Calculated properties

Task: estimate the LDA result for MgSO4 (Pmn21).
Answer: V/N 10 Å³/atom
Experimentally, MgSO4 (Pnma) has a volume of 11.35 Å³/atom (293 K, diffraction).

Q: What does PBEsol give for InPdSrZn2 (Imm2)?
A: The V/N is 21 Å³/atom.